DFT-PBE predicts that AgHgO [#123] has a DOS within ~0.2 eV of EF of 0.401 states/eV per atom, an average Fermi velocity of 5.267 10⁵ m/s, a C11 of 62.78 GPa, a C12 of 44.89 GPa, a C13 of 47.85 GPa and a C33 of 176.2 GPa.

DFT-PBEsol gives NaZnBO3 [#15] an electron effective mass of 0.45 m_0.

DFT (LDA) predicts that ordered Al0.6Ga0.4As0.6Sb0.4 [#160] has a formation energy of -0.29 eV atom⁻¹.

DFT-PBE gives Ag2PdSn [#6] ([100] axis strained uniaxially by +1.6%) an atomic volume of 18.4 Å3/atom.

DFT-PBEsol gives KTaO3 [#221] (under biaxial strain of +1.6% in the (001) plane, other dimensions fixed) (remark: without LO-TO splitting) a top zone-centre optical mode of 517 cm⁻¹. When unstrained KTaO3 (cubic perovskite, Pm-3m) is measured, the highest zone-centre phonon is 838 cm⁻¹ (232 K, infrared reflectance).

DFT-PBE gives SnZnSe2 [#123] a density of 6.511 g/cm³, a mean distance to the closest neighbouring atom of 3.010 Å, an a-axis lattice constant of 3.532 Å, a length of lattice vector c of 6.994 Å and an average distance from the Se site to its 14 nearest neighbors of 3.252 Å.

DFT-r2SCAN gives InGa2P2As [#156] (at 6 GPa) an electron effective mass of 0.21 m_0.

DFT-r2SCAN predicts that an isolated sheet of CuO has a DOS within ~0.4 eV of EF of 0.447 states/eV per atom.

PET-MAD-S 1.6 (machine-learned potential) gives ordered In0.25Ga0.25Al0.5Sb [#1] (ordered, space group Cm, 54% unlike pairs) an atomic volume of 30.7 Å3/atom.

GFN1-xTB (tight binding) gives a sheet of W2Mo2S5Se3 (+3.6% uniaxial strain in its plane, at right angles to a shortest lattice vector, other dimensions held) a hole effective mass mh* harmonically averaged over directions of 1.216 m_0, a ΔE vs. the undeformed cell of 11.04 meV/atom and an in-plane uniaxial stress (+ tensile, − compressive) of 3.055 N/m.

rev-vdW-DF2 gives InGaS2 [P3m1] a hole effective mass mh* harmonically averaged over directions of 0.327 m_0.

DFT-PBE predicts that B3Al2P5 [#160] has an atomic volume of 15.2 Å3/atom.

MACE-MPA-0 (machine-learned potential) gives MgCoTe2 [#115] (remark: not the ground state) a lowest zone-centre optic mode frequency (negative when imaginary) of 66.26 cm⁻¹.

SevenNet-l3i5 (machine-learned potential) predicts that PdNiSn2 [#26] has an incompressibility of 89 GPa.

DFT-PBEsol gives MoCrC2S2 [#10] an a-axis lattice constant of 4.698 Å, a b of 2.993 Å, a length of lattice vector c of 5.642 Å, a density of 5.059 g/cm³, a mean distance to the closest neighbouring atom of 2.031 Å and a conventional-cell β of 102.3 degrees.

DFT-r2SCAN predicts that Cs3K3MnO4 [#186] has a largest single-site spin moment (m_max) of 4.370 μB.

PET-OMat-S (machine-learned potential) gives AgInTe2 [#156] a formation energy of -0.25 eV atom⁻¹. In the lab, AgInTe2 (I-42d) shows a formation enthalpy of -115 kJ/mol, or -0.298 eV per atom (at 298 K, by electromotive force measurements).

DFT-PBE predicts that MnRuPtCo [#99] (remark: not the ground state) has a net magnetization of 1.16 Bohr magnetons per atom.

DFT-HSE06 predicts that pyrite-type ZnSe2 has a calculated electronic band gap of 1.68 eV.

MACE-MPA-0+D3(BJ) (machine-learned potential) gives ordered Zr0.5Ti0.5O2 [#141] (+0.5% equibiaxial strain in (100)) a ΔE vs. the undeformed cell of 0.775 meV/atom and an average in-plane stress (tensile positive) of 1.959 GPa.

DFT (LDA) predicts that MgTiAgTl [#216] (at the lattice parameters of MgHfAgTl) has a density of states at the Fermi level of 0.713 states/eV per atom, an average Fermi velocity of 2.576 10⁵ m/s and a largest single-site spin moment (m_max) of 0.001 μB.

DFT-PBEsol predicts that Ba2NbSnO6 [#123] (at 10 GPa) has a calculated electronic band gap of 0.00 eV.

DFT-PBE predicts that KFeSe2 [#15] has a largest single-site spin moment (m_max) of 2.693 μB. In the lab, KFeSe2 (C2/c) shows an ordered moment of 3 μB (for Fe, give or take 0.2).

DFT-PBEsol gives rutile TiO2 [#136] (remark: without LO-TO splitting) a top zone-centre optical mode of 794 cm⁻¹. Measurements on it find a highest zone-centre phonon of 828 cm⁻¹ (300 K, polarised Raman).

DFT-PBE predicts that cubic Sr2NiWO6 [Fm-3m] has a largest single-site spin moment (m_max) of 1.618 μB. Measurements on Sr2NiWO6 (I4/m) find an ordered moment of 1.9 μB (for Ni, give or take 0.2, at 1.5 K, by neutron diffraction, on a powder).

DFT-PBEsol gives 3R-ScCuO2 (remark: without LO-TO splitting) a top zone-centre optical mode of 693 cm⁻¹.

MACE-MPA-0+D3(BJ) (machine-learned potential) gives LiBiO2 [#99] a formation energy of -1.63 eV atom⁻¹.

DFT-PBEsol gives Si-XII (+0.5% equibiaxial strain in (0001)) an a-axis lattice constant of 9.415 Å, a length of lattice vector c of 5.588 Å, a density of 2.609 g/cm³, a mean distance to the closest neighbouring atom of 2.364 Å, a shortest bond length from Si to its first coordination sphere of 2.363 Å and a maximum distance from Si to its first-shell neighbors of 2.421 Å. In the lab, unstrained Si (phase not stated) shows a density of 2.33 g/cm³ (p+ diffused layer).

PBE+D3(BJ) gives BiAsTe [#156] an atomic volume of 28.8 Å3/atom.

PBE+D3(BJ) gives Bi5SbTe6 [#156] an atomic volume of 33.2 Å3/atom.

vdW-DF2 predicts that ScGaAlN3 [Cc] has a formation energy of -1.46 eV atom⁻¹.

DFT-r2SCAN gives cubic PbTiO3 [Pm-3m] a VRH Poisson's ratio of 0.273, an aggregate compressional wave velocity VP of 6.325 km s⁻¹, an aggregate shear-wave velocity VS of 3.534 km s⁻¹ and a ΘD (elastic) of 509.0 K. In experiments on PbTiO3 (tetragonal perovskite, P4mm), the Poisson's ratio is 0.2. In experiments on PbTiO3 (P4mm), the Debye temperature is 337 K (polycrystal, calorimetric, specific heat).